r²SCAN run on La3Sc (Imm2), +2.4% uniaxial strain along [010], other dimensions held finished: mean carrier speed at the Fermi energy = 1.827 10⁵ m/s, energy relative to the unstrained structure = 3.210 meV/atom, uniaxial tensile stress (negative in compression) = 1.276 GPa
PBE run on PtAgSnSb (Pmn21), on the lattice of CoAgSnSb finished: mean distance to the closest neighbouring atom = 2.742 angstrom, average distance from the Pt site to its 10 nearest neighbors = 2.893 angstrom
PBEsol run on cubic Fe3Co (Pm-3m) (remark: doubtful) finished: average volume per atom = 9.8 Å^3/atom
LDA run on orthorhombic FeNi2 (Cmmm) finished: magnetization M = 1.38 Bohr magnetons per atom [observed: FeNi2 (alloy, Fm-3m): saturation moment per atom 1.444 μB (2 K, SQUID)]
PBEsol run on orthorhombic zinc metasilicate (Imm2), biaxial ε_∥ = -2%, (010) plane finished: average volume per atom = 8.5 Å^3/atom [observed: unstrained ZnSiO3 (C2/c): volume 11.05 Å³/atom (diffraction)]
PBEsol run on C14 TiZn2 (P63/mmc) finished: enthalpy of formation = -0.19 eV atom⁻¹
PET-OMAD-S (machine-learned potential) run on Hf2CS MAX phase finished: enthalpy of formation = -1.45 eV atom⁻¹
PBEsol run on aluminum nitride, uniaxially strained by +1% along [1-100] finished: calculated electronic band gap = 4.04 eV [observed: unstrained AlN (wurtzite, P63mc): band gap 6.2 eV (298 K)]
PBE run on CrOI, two-dimensional crystal (remark: not the ground state) finished: magnetization M = 1.00 Bohr magnetons per atom
PBEsol+D3(BJ) run on Al2TeSe (R3m) finished: directional harmonic mean hole mass ⟨1/m_h*⟩⁻¹ = 0.271 m0
PBEsol run on tetragonal Zn4TeSe2S (P-42m) finished: enthalpy of formation = -0.60 eV atom⁻¹
SevenNet-0 (machine-learned potential) run on hexagonal MgNi4PbSi2 (P-6m2) (remark: doubtful: it relaxed to a cell whose proportions differ from the given one's by over 8%) finished: elastic stiffness coefficient c44 = 21.19 GPa, isotropic Poisson ratio (VRH) = 0.343, longitudinal wave velocity of the polycrystalline aggregate = 4.068 km/s, speed of sound (shear waves, polycrystal) = 1.989 km/s, Debye characteristic temperature from elastic data = 271.8 K
PBEsol run on tetragonal Sr2TiSnO6 (P4/mmm), under 8 GPa pressure finished: unit-cell parameter a = 3.932 angstrom, c lattice constant = 7.833 angstrom, D_calc = 6.003 g/cc, mean distance to the closest neighbouring atom = 2.095 angstrom, min. Sn–1NN distance = 1.966 angstrom, maximum first-shell Sn–neighbour separation r_max = 2.026 angstrom
PBEsol+U run on monoclinic titanium orthosilicate (P2), biaxial ε_∥ = -1.5%, (100) plane (remark: doubtful) finished: directional harmonic mean hole mass ⟨1/m_h*⟩⁻¹ = 2.323 m0
PBEsol run on double perovskite MgLa2TiO6, uniaxially strained by +0.8% along [100] finished: energy relative to the unstrained structure = 0.476 meV/atom, uniaxial tensile stress (negative in compression) = 1.759 GPa
MACE-MPA-0 (machine-learned potential) run on orthorhombic TiHf2NbO8 (Cmmm), biaxial ε_∥ = +0.8%, (001) plane finished: average volume per atom = 12.3 Å^3/atom